First-principles data

Formula & Symmetry & System & Theory & Remark & Result & lab value \\
\hline
ZnCa$_4$ & I4/m & - & HSE06 hybrid DFT & - & average volume per atom 36.5 Å³ per atom & - \\
InGaB2N4 & I-42m & - & GGA-PBEsol & - & bulk modulus B 239 GPa & - \\
Pd$_3$Mg$_2$Ca & P4/mmm & - & HSE06 hybrid DFT & without LO-TO splitting & highest-frequency Γ mode without LO–TO splitting 274 cm⁻¹ & - \\
ZnSiN$_2$ & R$\bar{3}$m & - & DFT-LDA & - & C13 105.0 GPa; C33 538.7 GPa; C44 80.01 GPa; Poisson's ratio (Hill) 0.268; polycrystalline longitudinal sound velocity 8.719 km s⁻¹; transverse sound velocity v$_t$ of the polycrystalline aggregate 4.907 km s⁻¹ & - \\
CoMo & P4/mmm & - & optB88-vdW & - & minimum optical phonon frequency ω$_{min}$ at the Γ point (imaginary modes negative) 165.0 cm⁻¹ & - \\
CdSrOTe & P6$_3$mc & - & HISS & - & minimum optical phonon frequency ω$_{min}$ at the Γ point (imaginary modes negative) 37.56 cm⁻¹ & - \\
ZnO & R3m & - & DFT-LDA & - & average volume per atom 11.3 Å³ per atom & ZnO (P63mc): volume = 11.80 Å³/atom (diffraction) \\
Ti$_4$GeC$_2$S & P$\bar{6}$m2 & - & PET-OMat-S (machine-learned potential) & - & formation enthalpy -1.06 eV per atom & - \\
GaCsC$_2$S$_6$ & R$\bar{3}$ & - & r2SCAN meta-GGA & without LO-TO splitting & highest-frequency Γ mode without LO–TO splitting 900 cm⁻¹ & - \\
InAgGeO$_4$ & I$\bar{4}$ & - & AM05 & doubtful & relative permittivity ε$_r$ (electronic contribution, averaged over directions) 4.051; zero-frequency electronic refractive index (directional average) 2.013 & - \\
In$_2$CuAg$_3$ & Pm & applied [001]–[010] shear of +0.75% & r2SCAN meta-GGA & - & minimum optical phonon frequency ω$_{min}$ at the Γ point (imaginary modes negative) 56.04 cm⁻¹ & - \\
Pd$_2$NbTi$_3$ & P4/mmm & - & GGA-PBEsol & - & average volume per atom 15.7 Å³ per atom & - \\
CoIrRuNb & Pmmm & under 6 GPa pressure & HSE06 hybrid DFT & without LO-TO splitting & highest-frequency Γ mode without LO–TO splitting 239 cm⁻¹ & - \\
Au2CdI4 & I-42m & - & HSE06 hybrid DFT & - & average volume per atom 38.1 Å³ per atom & - \\
Ni$_2$ZrP$_2$ & P$\bar{3}$m1 & - & PET-OMat-S (machine-learned potential) & without LO-TO splitting & highest-frequency Γ mode without LO–TO splitting 358 cm⁻¹ & - \\
AlB$_2$PAs$_2$ & Imm2 & +1.2% strain applied along the [010] axis & PET-OMat-S (machine-learned potential) & - & average volume per atom 16.2 Å³ per atom & - \\
MgBa$_4$Te$_5$ & R$\bar{3}$m & - & r2SCAN meta-GGA & - & calculated band gap E$_g$ 1.81 eV & - \\
TaW2Ru2 & I4/mmm & - & GGA-PBEsol & - & average volume per atom 15.4 Å³ per atom & - \\
ordered In$_{0.8}$Ga$_{0.2}$P$_{0.2}$As$_{0.8}$ & R3m & - & rev-vdW-DF2 & doubtful: it includes the strain energy of another functional's geometry & formation enthalpy -0.20 eV per atom & - \\
cubic MoBaO$_3$ & - & - & LAK & - & density of states within about 0.2 eV of the Fermi energy 0.420 states/eV per atom & - \\
InSc$_2$Y$_3$N$_6$ & P3m1 & - & PET-OMat-S (machine-learned potential) & - & minimum optical phonon frequency ω$_{min}$ at the Γ point (imaginary modes negative) 72.45 cm⁻¹ & - \\
Sr$_2$BaO$_3$ & Cmcm & - & r2SCAN meta-GGA & - & formation enthalpy -2.82 eV per atom & - \\
Si$_3$C & P$\bar{3}$m1 & - & HSE06 hybrid DFT & - & formation enthalpy 0.32 eV per atom & - \\
BaLuO6I & P312 & +2% biaxial strain in the (0001) plane & r2SCAN meta-GGA & without LO-TO splitting & highest-frequency Γ mode without LO–TO splitting 678 cm⁻¹ & - \\
Fe$_2$Sr$_3$O$_5$ & Immm & - & HSE06 hybrid DFT & - & formation enthalpy -2.32 eV per atom & - \\
AlGa$_2$Rh$_3$ & P4/mmm & - & HSE06 hybrid DFT & - & calculated band gap E$_g$ 0.00 eV & - \\
Ti3Mn2Fe & P4/mmm & - & DFT-LDA & - & density of states within about 0.2 eV of the Fermi energy 0.901 states/eV per atom; maximum atom-resolved spin moment 0.000 μB & - \\
ScGeSbSe$_4$ & R3m & - & DFT-LDA & - & bulk modulus B 47 GPa & - \\
Cu2Sb-type AlMnGe & P4/nmm & under biaxial strain of +1% in the (110) plane & GGA-PBEsol & - & net magnetic moment μ 0.61 μB/atom & unstrained AlMnGe (Cu2Sb type, P4/nmm): saturation moment per atom = 0.567 μB \\
PdRb$_2$H$_6$ & Fm$\bar{3}$m & - & r2SCAN meta-GGA & - & effective mass of electrons 0.70 m_e & - \\
thortveitite-type Y$_2$Si$_2$O$_7$ & - & - & GGA-PBEsol & doubtful & average linear thermal expansion coefficient at room temperature 1.078 ppm/°C & linear thermal expansion coefficient = 4 10⁻⁶/K (powder, 293.15 to 1473.15 K, high-temperature X-ray diffraction) \\
BiInO$_4$ & C2/c & - & DFT-LDA & - & density of states within about 0.4 eV of the Fermi energy 0.390 states/eV per atom & - \\